Task: estimate the HSE06+D3 result for In2GeSiSe2 (R3m).
Answer: ΔH_f -0.37 eV/atom

Q: What does r²SCAN+U give for LiNbO3-type FeScO3 (R3c)?
A: The crystal density is 4.54 g cm⁻³ and the formation energy ΔE_cp relative to the most competing phases is 31 meV atom⁻¹.

Q: What does Boltzmann equation in r²SCAN, with Sc's mass set to 102.9 give for ScRhO3 (R3c) (temperature: 300, grain: 20, mass of: Sc, mass: 102.9)?
A: The share of κ_lat due to interband phonon tunnelling at room temperature (r2SCAN, Boltzmann equation, mass substitution on one element) is 1.08 %, the Γ_4ph/Γ_total of heat-carrying phonons at room temperature (r2SCAN, BTE, mass of one element changed) is 3.0 %, the Λ_50 at room temperature (phonon BTE, r2SCAN, mass of one element changed) is 98.3 nm, the κ_L along a at room temperature (BTE, r2SCAN, one element's mass modified) is 19.55 W/(m·K), the b-axis lattice thermal conductivity at room temperature (BTE, r2SCAN) with the atomic mass of one element changed is 19.55 W/(m·K) and the phonon thermal conductivity in the c direction at room temperature from the BTE with r2SCAN force constants and one element assigned a different mass is 26.33 W/(m·K).

Q: What does r2SCAN give for the ZnSb2(001) surface (I4_1/amd)?
A: The surface energy γ is 0.44 J/m².

Q: What does r²SCANh give for delafossite AgScO2?
A: The calculated minimum vertical gap between the valence and conduction bands is 4.01 eV, the calculated band-gap energy (incl. SOC) is 3.30 eV, the crystal density is 5.58 g cm⁻³ and the formation energy ΔE_cp relative to the most competing phases is -32 meV atom⁻¹.
Measurements on it find an optical gap of 3.8 eV (powder, diffuse reflectance).

Task: estimate the r2SCAN result for wurtzite LaN.
Answer: modulus of elasticity in shear 21 GPa and Young's modulus of elasticity 58 GPa

Q: What does r2SCAN give for Mg2SnSiN4 (I-42m)?
A: The ΔH_f is -0.86 eV/atom.

Q: What does r2SCAN give for Ta5Nb3O12 (R3) (temperature: 300, grain: 50)?
A: The c-axis phonon thermal conductivity κ_ph at room temperature (Boltzmann transport equation, r²SCAN meta-GGA) is 14.36 W/(m·K) and the bulk-normalised phonon thermal conductivity κ_ph/κ_ph,bulk at grain size d = 50 nm and T = 300 K (r2SCAN) is 31 %.

Task: estimate the r2SCAN result for CuAu3Ga4Al4 (P-43m).
Answer: crystal density 8.21 g cm⁻³, formation energy ΔE_cp relative to the most competing phases 17 meV atom⁻¹, cohesion energy 3.62 eV/atom and N(E_F) 0.28 per eV per atom

Q: What does r2SCAN give for Pb2O3 (Pnma) (temperature: 300)?
A: The c-axis phonon thermal conductivity κ_ph at room temperature (Boltzmann transport equation, r²SCAN meta-GGA) is 1.30 W/(m·K).

Task: estimate the r2SCAN result for BeCO3 (P4_122).
Answer: crystal density 2.27 g cm⁻³, formation energy ΔE_cp relative to the most competing phases -50 meV atom⁻¹ and cohesion energy 6.05 eV/atom

Q: What does r²SCAN+U give for Er2Mo2O7 (I4_1/a)?
A: The cell volume per atom is 12.2 Å³/atom.

Q: What does r²SCAN+rVV10 give for the (001) surface of ThAsS (P4/nmm)?
A: The workfunction is 3.44 eV.

Q: What does HSE06 give for Ca3Ta2Nb4O12 (Pmc2_1) (remark: without scattering by electrons; metallic, and in good metals electrons carry most of the heat; the lattice part leaves out scattering by electrons, so may be too high)?
A: The lattice thermal conductivity along the a axis at room temperature from the Boltzmann transport equation with HSE06 is 1.16 W/(m·K), the κ_L along b at room temperature (BTE, HSE06) is 2.39 W/(m·K), the component of the lattice thermal conductivity tensor along c at room temperature (DFT-HSE06, BTE) is 2.55 W/(m·K), the orientation-averaged phonon thermal conductivity at room temperature excluding phonon-isotope scattering (BTE with the HSE06 hybrid functional) is 2.08 W/(m·K) and the highest principal lattice thermal conductivity at room temperature from the Peierls–Boltzmann equation with the HSE06 hybrid functional is 2.55 W/(m·K).

Task: estimate the r²SCAN+U result for CuZnO2 (P-4m2) (remark: the magnetic order is undecided).
Answer: total magnetic moment per atom 0.25 Bohr magnetons per atom

Task: estimate the r²SCAN+rVV10 result for Sn3Se2S (Pnma).
Answer: calculated bandgap energy 0.83 eV

Q: What does G0W0 from r²SCAN give for LiZn2GeO3N (Pmn21)?
A: The G0W0 onset of fast impact ionisation for electrons is 11.3 eV, the calculated G₀W₀ QP energy gap taken as input to the ionization rates is 3.95 eV, the G0W0 onset of fast hole-initiated impact ionisation is 14.0 eV and the G0W0 electron lifetime at 15 eV above the CBM is 2.27 fs.

Task: estimate the DD-RSH-CAM with spin-orbit coupling result for Sr2MgTeO6 (I4/m).
Answer: calculated bandgap energy 6.38 eV

Task: estimate the r²SCAN+rVV10 result for AgRhS2 (P3m1).
Answer: cell volume per atom 17.9 Å³/atom

Task: estimate the HSEsol result for ZnGaAlSiAs4 (I-4).
Answer: calculated bandgap energy 1.81 eV

Task: estimate the r2SCAN result for Sc3Rh4Al (P4/nmm).
Answer: cell volume per atom 15.7 Å³/atom

Q: What does HSE06 give for Rb2CdZn2GeTe6 (P2_12_12_1)?
A: The calculated bandgap energy is 0.62 eV.

Q: What does r2SCAN give for PaBO4 (I41/amd)?
A: The modulus of elasticity in shear is 83 GPa and the Young's modulus of elasticity is 221 GPa.

Task: estimate the r²SCAN+rVV10 result for Ra6Pt2TlBi (Pmn2_1).
Answer: ΔH_f -0.66 eV/atom

Q: What does r²SCAN+rVV10 give for Mg2AgB2 (R-3m)?
A: The modulus of elasticity in shear is 64 GPa and the Young's modulus of elasticity is 158 GPa.

Q: What does PBEsol give for WAlGe (P3212)?
A: The increase in Raman shift of the highest-energy Raman-allowed mode under a linear compression of 1% is 16.2 1/cm.

Task: estimate the Boltzmann equation in PET-MAD, on a structure that the potential relaxed and DFT didn't result for CuAlO2 (R-3m) (temperature: 300, grain: 20).
Answer: coherence (tunnelling) conductivity normalised to total κ_L at room temperature (BTE, MLIP force constants) 0.31 %, 4ph share of the total scattering rate of heat-carrying phonons at room temperature (phonon BTE with an ML potential) 11.2 %, MLIP-BTE mean free path Λ_50 at 50% thermal conductivity accumulation at room temperature 80.3 nm, κ_ph(300 K) along a from Boltzmann transport with a machine-learned force field 49.54 W/(m·K), lattice contribution to the thermal conductivity along b at room temperature (Boltzmann transport, ML interatomic potential) 49.54 W/(m·K) and lattice thermal conductivity along the c axis at room temperature (BTE, MLIP) 79.02 W/(m·K)
Experimentally, CuAlO2 (R-3m) has a thermal conductivity of 3.5 W/(m K) (delafossite, 298 K, bulk material).

Task: estimate the r2SCAN result for Ti3Cr2Ge3 (P6_3/mcm).
Answer: ΔH_f -0.47 eV/atom

Q: What does Boltzmann equation in the hybrid HSE06 give for monazite-type SrCrO4 (temperature: 300)?
A: The average lattice thermal conductivity at room temperature from the Boltzmann transport equation (HSE06) is 1.14 W/(m·K), the lattice thermal conductivity along the least conductive direction at room temperature (BTE, HSE06) is 0.98 W/(m·K), the HSE06 Boltzmann-transport lattice thermal conductivity anisotropy (highest/lowest direction) at room temperature is 1.28, the mean relative phonon linewidth at room temperature (HSE06) is 4.7 % and the fractional contribution of the wave-like channel to κ_ph at room temperature (BTE, HSE06 force constants) is 34.93 %.

Q: What does HSE06 give for Sc4O5F2 (I4cm)?
A: The calculated minimum vertical gap between the valence and conduction bands is 6.27 eV.

Task: estimate the r2SCAN result for Mn2Al3 (P4_132).
Answer: maximum atomic magnetic moment μ_max 2.67 μ_B, magnetisation μ_0M 0.00 T, absolute spin polarisation at the Fermi level 0.00 % and min(E_non-FM) − E_FM -131 meV per magnetic atom

Q: What does r2SCAN give for CdZn3Mn4S8 (P1)?
A: The modulus of elasticity in shear is 22 GPa and the Young's modulus of elasticity is 61 GPa.